Calculated properties

DFT (LDA) run on 1T'-tantalum ditelluride, uniaxial strain ε = -4.5% along [100] finished: electronic density of states near the Fermi level (within about 0.2 eV) = 0.354 states/eV per atom
hybrid DFT (HSE06) run on rock-salt ZnO (space group Fm-3m) finished: calculated Eg (direct) = 3.731 eV [lab value: ZnO (P63mc): band gap 3.2 eV (300 K)]
RPBE run on rhombohedral ScInO3 (space group R32), -3% (0001) biaxial strain finished: E(ε) − E(0) = 22.71 meV atom⁻¹, mean in-plane normal stress in the tension-positive convention = -9.480 GPa
DFT (PBEsol) run on tetragonal Zn4HfSiO8 (space group I-4) finished: Voigt–Reuss–Hill shear modulus = 30.55 GPa, E_VRH = 84.64 GPa, single-crystal elastic constant C11 = 144.7 GPa, single-crystal elastic constant C12 = 112.5 GPa, single-crystal elastic constant C13 = 108.9 GPa
PET-OMat-S (machine-learned potential) run on tetragonal Cu2PbGeSe4 (space group I-4) (remark: without LO-TO splitting) finished: highest-frequency Γ mode without LO–TO splitting = 220 cm-1
DFT (PBE) run on hexagonal W6CdSnSe6 (space group P-6) finished: electronic density of states near the Fermi level (within about 0.4 eV) = 0.324 states/eV per atom
DFT (PBEsol) run on hexagonal Ni4Bi3Sb (space group P-6m2), uniaxial strain ε = +1.5% along [1-100] finished: average volume per atom = 18.5 Å³ per atom
DFT (PBEsol) run on trigonal KAlSnO4 (space group P31c) finished: formation energy from the elements = -2.14 eV per atom
rev-vdW-DF2 run on SI (space group Aea2) finished: calculated energy gap = 0.94 eV
PBEsol0 run on monoclinic GeSiO4 (space group P2), at the lattice parameters of TiSiO4 finished: calculated Eg (direct) = 5.864 eV
DFT (PBEsol) run on monoclinic SnPtS4 (space group P2/m) finished: directionally averaged hole effective mass (harmonic mean) = 0.446 m_0
HSE06@PBE run on LiCdPO4 (space group I-4) finished: calculated Eg (direct) = 5.461 eV
MACE-MPA-0 (machine-learned potential) run on tetragonal Zn3SSe2 (space group I-4m2) finished: formation energy from the elements = -0.75 eV per atom
PBE+D3(BJ) run on Ga4PAs3 (space group Cm) finished: me* = 0.05 m_0 [lab value: GaP0.25As0.75 (alloy, F-43m): electron mass 0.15 m_e (5.7e+18 carriers per cm³, 300 K, n-type, reflectivity and Faraday rotation)]
DFT (r2SCAN) run on monoclinic SiGe (space group C2/c), under 1 GPa pressure finished: maximum distance from Si to its first-shell neighbors = 2.392 Å, relative volume variation = -1.145 %
DFT (PBE) run on 2H-CuAlO2 (space group P63/mmc) finished: Voigt–Reuss–Hill shear modulus = 79.90 GPa, E_VRH = 206.9 GPa, single-crystal elastic constant C11 = 282.8 GPa, single-crystal elastic constant C12 = 73.42 GPa, single-crystal elastic constant C13 = 82.68 GPa
DFT (PBE) run on tetragonal La2Cr7Ni (space group I41md) finished: formation energy from the elements = 0.37 eV per atom
SevenNet-0 (machine-learned potential) run on orthorhombic ZrHfMn (space group Imma) finished: average volume per atom = 18.5 Å³ per atom
DFT (r2SCAN) run on Cs2AlGaS4 (space group C2), +1.2% biaxial strain in the (001) plane finished: maximum distance from Al to its first-shell neighbors = 2.260 Å, strain component in the direction normal to (001) = -0.432 %
PBEsol+D3(BJ)-ATM run on trigonal mercury oxide (HgO) (space group P3221), +1.5% strain along the [1-100] axis, no transverse cell relaxation finished: E(ε) − E(0) = 0.673 meV atom⁻¹, longitudinal stress in uniaxial tension (+) or compression (−) = 0.881 GPa
DFT (PBEsol) run on PbSiGe2 (space group P3m1), -2% biaxial strain in the (11-20) plane finished: electronic density of states near the Fermi level (within about 0.2 eV) = 0.185 states/eV per atom, E(ε) − E(0) = 6.205 meV atom⁻¹, mean in-plane normal stress in the tension-positive convention = -1.933 GPa
DFT (PBE) run on SnSiSe4 (space group Cmmm) finished: average volume per atom = 25.2 Å³ per atom
DFT (LDA) run on 1T-tantalum diselenide (space group P-3m1), -1.5% (0001) biaxial strain finished: lowest Γ-point phonon frequency excluding acoustic modes (imaginary reported as negative) = 158.3 cm-1
SCAN run on monoclinic InGaAl2Sb4 (space group Cm) finished: calculated energy gap = 0.30 eV
rSCAN run on CsCl-type TaMo, +3.6% [001]/[110] shear strain (remark: doubtful) finished: E(ε) − E(0) = 3.544 meV atom⁻¹
DFT (PBEsol) run on Zr2Rh (space group I4/mcm), -1.5% biaxial strain in the (001) plane (remark: without LO-TO splitting) finished: highest-frequency Γ mode without LO–TO splitting = 209 cm-1
SevenNet-0 (machine-learned potential) run on monoclinic Cd3In2GeO8 (space group Cm) finished: bulk modulus = 110 GPa
rigid-ion Morse (force field) run on ilmenite-type magnesium metagermanate (space group R-3) finished: Voigt–Reuss–Hill shear modulus = 91.36 GPa, E_VRH = 235.9 GPa, single-crystal elastic constant C11 = 379.0 GPa, single-crystal elastic constant C12 = 145.8 GPa, single-crystal elastic constant C13 = 89.96 GPa, single-crystal elastic constant C33 = 304.4 GPa
MACE-MPA-0+D3(BJ) (machine-learned potential) run on WMoSe4 (space group Pmma), +1% biaxial strain in the (100) plane finished: E(ε) − E(0) = 2.907 meV atom⁻¹, mean in-plane normal stress in the tension-positive convention = 2.232 GPa
DFT (PBEsol) run on cubic GdPt3 (space group Pm-3m) finished: ρ_calc = 18.15 g/cm^3, mean nearest-neighbour distance = 2.885 Å, unit-cell parameter a = 4.080 Å, ⟨d⟩ from the Pt site to its 12 NNs = 2.885 Å [lab value: a = 4.091 Å (diffraction)]
hybrid DFT (HSE06) run on SnSSe, two-dimensional structure (remark: doubtful) finished: EA = 5.16 eV
PET-OMAD-S (machine-learned potential) run on trigonal SiSn (space group P3m1) finished: average volume per atom = 26.9 Å³ per atom